YbMg2Sb2 (P-3m1): theory against experiment

Lattice constant c: calculated: r2SCAN 7.454 Å; PBEsol 7.407 Å | expt.: 7.54 Å (diffraction)